Simulation summary

With SevenNet-l3i5+D3(BJ) (machine-learned potential), we obtain for ScLuO2Br2 (P4mm, tetragonal) (-1.2% biaxial strain in the (001) plane) a strain energy per atom of 3.187 meV/atom and a mean biaxial stress (tension positive) of -2.312 GPa.
Calculations on NiCoMn2Sb2 (R3m, rhombohedral) with PBE yield a net spin moment of 1.2 μ_B/atom.
Calculations on Ti3VGe4Si4 (Imm2) (on the lattice of VMo3Ge4Si4) with PBE yield a DOS within ~0.4 eV of EF of 0.670 states/eV per atom.
Calculations on a two-dimensional crystal of MoWO6 with r2SCAN yield a calculated bandgap of 0.2 eV.
Calculations on La2LuAlO6 (R3) with PBE yield an atomic volume of 14 Å³/atom.
With PBE, we obtain for Au5Hg (P3m1) a DOS within ~0.4 eV of EF of 0.300 states/eV per atom.
With PET-OMat-S+D3(BJ) (machine-learned potential), we obtain for Al5YN6 (P-3m1, trigonal) an atomic volume of 9 Å³/atom.
Calculations on MoW2NbSe8 (Pmm2, orthorhombic) (-1.5% biaxial strain in the (010) plane) with PBE+D3(BJ) yield a longest center-to-vertex distance in the Mo coordination polyhedron of 2.531 angstrom and a perpendicular strain ε⊥ along the (010) normal of 0.602 %.
Calculations on In2PAs (P3m1, trigonal) with GFN1-xTB (tight binding) yield a G_VRH of 18.81 GPa, an E_VRH of 51.13 GPa, an elastic stiffness constant C11 of 86.40 GPa, an elastic stiffness constant C12 of 50.67 GPa, an elastic stiffness constant C13 of 40.57 GPa and an elastic stiffness constant C33 of 109.5 GPa.
Calculations on TiHfSe4 (C2/m, monoclinic) (-0.75% biaxial strain in the (001) plane) with LDA yield a DOS within ~0.2 eV of EF of 0.213 states/eV per atom.
Calculations on CdS (P63mc, hexagonal) with PBE yield a hole effective mass mh* harmonically averaged over directions of 0.306 mₑ. Experimentally, CdS (wurtzite, zincblende) has a hole mass of 0.8 m_e (300 K).
Calculations on Cd5S3Se2 (R3m, rhombohedral) (+1% biaxial strain in the (0001) plane) with PET-OMAD-S+D3(BJ) (machine-learned potential) yield a wavenumber of the lowest-lying optical phonon at the Brillouin zone centre (negative if imaginary) of 22.36 cm-1.
With SevenNet-0 (machine-learned potential), we obtain for ZnCdMgO3 (P3m1, trigonal) a G_VRH of 51.75 GPa, an E_VRH of 139.9 GPa, an elastic stiffness constant C11 of 237.6 GPa, an elastic stiffness constant C12 of 126.9 GPa, an elastic stiffness constant C13 of 107.7 GPa and an elastic stiffness constant C33 of 259.2 GPa.
Calculations on ZnK4P2 (R-3m, rhombohedral) (+1.5% shear strain between [0001] and [1-100]) with HSE06@PBE yield a calculated bandgap of 1.6 eV.
With r2SCAN, we obtain for potarite (HgPd) (+4.5% biaxial strain in the (001) plane) an atomic volume of 18 Å³/atom. When unstrained HgPd (P4/mmm) is measured, the volume is 16.95 Å³/atom (diffraction).
With PBE0@PBE, we obtain for WMoTe4 (P-6m2) (+3% biaxial strain in the (0001) plane) a calculated smallest direct gap of 1.846 eV.
Calculations on Bi2Te2Se (R3m) (-1.6% uniaxial strain along [1-100]) with PBE+D3(BJ) yield a hole effective mass mh* harmonically averaged over directions of 0.099 mₑ, a strain energy per atom of 1.305 meV/atom and a uniaxial stress (+ tensile, − compressive) of -0.814 GPa.
With PBEsol, we obtain for wurtzite ZnSe (P63mc) an elastic stiffness constant C33 of 122.9 GPa and an elastic stiffness constant C44 of 23.20 GPa.
Calculations on La2NiLiSb4 (P-4m2) (+1% biaxial strain in the (100) plane) with MACE-MPA-0 (machine-learned potential) yield a strain energy per atom of 1.701 meV/atom and a mean biaxial stress (tension positive) of 1.058 GPa.
Calculations on TaHfN2 (P-3m1, trigonal) with r2SCAN yield a DOS within ~0.2 eV of EF of 0.397 states/eV per atom and an average band velocity magnitude at EF of 5.049 10⁵ m/s.
Calculations on GaIn3S6 (R3, rhombohedral) (+3% biaxial strain in the (0001) plane) with revTPSS yield a strain energy per atom of 17.20 meV/atom and a mean biaxial stress (tension positive) of 4.311 GPa.
Calculations on LaYAl2O6 (R32) with r2SCAN (remark: doubtful) yield a hole effective mass mh* harmonically averaged over directions of 1.032 mₑ.
With vdW-DF-C09, we obtain for Hg3Tl (Pm-3m, cubic) (on the lattice of MgHg3) (remark: doubtful) an average band velocity magnitude at EF of 14.32 10⁵ m/s.
Calculations on TiFePt3Ni3 (P-4m2) with MACE-MPA-0 (machine-learned potential) yield an atomic volume of 13 Å³/atom.